Calculated properties

orthorhombic Sr2Ni3(100) in Immm, no. 71, 4.2 Å thin film
functional: hybrid DFT (HSE06)
calculated band gap: 0.0 eV

Heusler HfPd2Sn(110) in Fm-3m, no. 225, 11.5 Å thin film
functional: HISS
calculated band gap: 0.0 eV

monoclinic ordered BaVNiAs1.5P0.5 in C2, no. 5
functional: PBEsol+DMFT
calculated band gap: 0.0 eV

monoclinic Zr2CoSi2(010) in C2/m, no. 12, 7.7 Å thin film
functional: r2SCAN+rVV10
calculated band gap: 0.0 eV

trigonal Pb2CdSTe2(11-20) in P-3m1, no. 164, 6.5 Å thin film
functional: DFT (LDA)
calculated band gap: 0.5 eV

orthorhombic Mn3VCr3Ru in Pmmm, no. 47
functional: DFT (r2SCAN)
remark: doubtful
calculated band gap: 0.0 eV

orthorhombic RbKPtTe2 in Imm2, no. 44
functional: HISS
calculated band gap: 1.9 eV

CdSn2As2 in R-3m, (11-20) surface, 4.0 Å film
functional: optB88-vdW
calculated band gap: 0.0 eV

tetragonal Ba3Mg2Zn(110) in P4/mmm, no. 123, 11.6 Å thin film
functional: hybrid DFT (HSE06)
calculated band gap: 0.0 eV

tetragonal TaNb2Mo5(100) in I4/mmm, no. 139, 11.2 Å thin film
functional: HSE12s
calculated band gap: 0.0 eV

IrCo2Ni in P-6m2, (11-20) surface, 3.9 Å film
functional: HSE03
calculated band gap: 0.0 eV

monoclinic La4H8Br3Cl in Pm, no. 6
functional: HSE06+D3
calculated band gap: 3.2 eV

Au2InSn, (11-20) surface slab, about 8 Å thick, orientation given in the ordered crystal's axes, with silver in place of the outermost indium
functional: HSE03
calculated band gap: 0.0 eV

monoclinic RuSbAs(010) in P2_1/c, no. 14, 6.4 Å thin film
functional: DFT-PBEsol
remark: doubtful: the gap is so narrow that the bands may be crossed or inverted
calculated band gap: 0.1 eV

monoclinic Rb2MoO2S2(001) in C2/c, no. 15, 4.2 Å thin film
functional: sX-LDA
calculated band gap: 3.2 eV

hexagonal close-packed Ba(0001), 14.2 Å thin film
functional: MS-PBEl
calculated band gap: 0.0 eV
experiment: bulk Ba (bcc, Im-3m): band gap = 0 eV (a metal, no gap)

monoclinic ordered Hf0.5Ti0.5SeTe in Cm, no. 8, freestanding sheet, number of layers: 1
functional: HSE06+D3(BJ)
calculated band gap: 0.0 eV

tetragonal RbKMgH4 in I4mm, no. 107
functional: DFT (r2SCAN)
calculated band gap: 3.9 eV

monoclinic La4NiPd3Zn2 in Cm, no. 8
functional: hybrid DFT (HSE06)
calculated band gap: 0.0 eV

orthorhombic YbPtGe(010) in Pnma, no. 62, 6.5 Å thin film
functional: hybrid DFT (HSE06)
calculated band gap: 0.0 eV
experiment: bulk YbPtGe (Pnma): band gap = 0 eV (a metal, no gap)

orthorhombic Zr2PtPdGa2 in Amm2, no. 38
functional: hybrid DFT (HSE06)
calculated band gap: 0.0 eV

BaCuAs in I41md, (100) surface, 11.0 Å film
functional: optB88-vdW
calculated band gap: 0.0 eV

cubic MgRhCuSn(110) in F-43m, no. 216, 8.9 Å thin film
functional: r2SCAN+SOC
calculated band gap: 0.0 eV

rhombohedral ordered K0.5Na0.5HgBr3(11-20) in R-3, no. 148, 7.1 Å thin film
functional: EV93
calculated band gap: 2.8 eV